Simulation summary

compound & space group & system & theory & remark & result & experiment \\
\hline
Ti2Pt2GeSi & R3m & -3% biaxial strain in the (0001) plane & DFT-r2SCAN & - & lowest zone-centre optic mode frequency (negative when imaginary) 64.80 cm^-1; average ε$_∞$ 16.79; mean long-wavelength refractive index 4.098 & - \\
epsilon-Ti$_2$N & - & uniaxial strain ε = -0.75% along [110] & DFT-HSE06 & - & average volume per atom 12.0 Å³/atom & unstrained Ti2N (P42/mnm): volume 12.37 Å³/atom (diffraction) \\
ordered Sn$_{0.125}$Ge$_{0.625}$Si$_{0.25}$ & P3m1, No. 156 & - & DFT-PBEsol & - & formation enthalpy 0.06 eV per atom & - \\
Na$_2$In$_3$Br$_5$ & C2/m, No. 12 & - & LAK & - & calculated band gap E$_g$ 2.26 eV & - \\
Al$_6$N$_5$As & P31m, No. 157 & - & DFT-r2SCAN & - & calculated band gap E$_g$ 3.46 eV & - \\
ZrSnSe2Te2 & P3m1 & - & rVV10 & - & elastic stiffness constant C$_{33}$ 35.11 GPa; elastic stiffness constant C$_{44}$ 5.77 GPa; Voigt-Reuss-Hill Poisson ratio ν$_{VRH}$ 0.328 & - \\
Li$_2$HgSiSSe$_3$ & Cm, No. 8 & - & DD-RSH-CAM & - & calculated smallest valence-to-conduction band gap at the same k-point 2.877 eV & - \\
MoS2 & R-3m & on the lattice of HfS2 & DFT-HSE06 & - & density of states within about 0.2 eV of the Fermi energy 0.577 states/eV per atom; DOS spin polarization near E$_F$ 100 %; largest single-site spin moment (m$_{max}$) 1.848 Bohr magnetons & - \\
Rb2SCl6 & Fm-3m & on the lattice of Rb2SeCl6 & DFT-HSE06 & - & calculated smallest valence-to-conduction band gap at the same k-point 3.155 eV & - \\
Ta$_2$Co$_3$Cu & R$\bar{3}$m, No. 166 & - & AM05 & doubtful: it includes the strain energy of another functional's geometry & formation enthalpy -0.15 eV per atom & - \\
NaLiAu$_2$F$_8$ & C2/m, No. 12 & ε$_{biax}$ = +1.2% in the (001) plane & DFT-PBEsol & - & lowest zone-centre optic mode frequency (negative when imaginary) -63.73 cm^-1 & - \\
Al$_2$Ga$_2$GeO$_8$ & C2/m, No. 12 & - & DFT-r2SCAN & - & calculated band gap E$_g$ 3.94 eV & - \\
ordered Al$_{0.25}$In$_{0.75}$Te$_2$ & Cm, No. 8 & - & r²SCAN+D3(BJ)+SOC & - & density of states within about 0.4 eV of the Fermi energy 0.182 states/eV per atom & - \\
Ti$_2$VC$_2$Si & P6$_3$mc, No. 186 & - & N12 & - & average volume per atom 10.9 Å³/atom & - \\
H2Sn2SOI2 & Cm & - & DFT-r2SCAN & - & m$_e$* 0.43 m₀ & - \\
Cs$_3$Au$_2$I & Immm, No. 71 & uniaxial strain ε = -3% along [001] & PET-OMat-S (machine-learned potential) & without LO-TO splitting & highest optical phonon frequency at Γ 70 cm^-1 & - \\
CoNiIn$_2$ & P4/mmm, No. 123 & - & DFT-PBEsol & - & elastic stiffness constant C$_{12}$ 120.2 GPa; elastic stiffness constant C$_{13}$ 123.9 GPa; elastic stiffness constant C$_{33}$ 188.8 GPa; elastic stiffness constant C$_{44}$ 78.73 GPa; largest single-site spin moment (m$_{max}$) 0.738 Bohr magnetons; Voigt-Reuss-Hill Poisson ratio ν$_{VRH}$ 0.332 & - \\
HgPb4S5 & R-3m & - & DFT-PBEsol & - & average volume per atom 24.5 Å³/atom & - \\
ordered WTe$_{0.25}$Se$_{1.75}$ & Cm, No. 8 & - & rVV10 & doubtful & m$_e$* 0.54 m₀ & - \\
ZrCoCuZn & F-43m & - & DFT-PBEsol & - & bulk elastic modulus 153 GPa & - \\
LaMg$_2$Cu$_2$ & I4/mmm, No. 139 & - & DFT-r2SCAN & - & average volume per atom 21.1 Å³/atom & - \\
K$_2$CdBr$_4$ & C2/m, No. 12 & - & DFT-PBEsol & - & average ε$_∞$ 3.446; mean long-wavelength refractive index 1.857 & - \\
NaLiCdO$_2$ & P3m1, No. 156 & - & DFT (LDA) & doubtful & average ε$_∞$ 4.625; mean long-wavelength refractive index 2.151 & - \\
Sn2PtSe6 & P-31m & - & rVV10 & - & average volume per atom 25.9 Å³/atom & - \\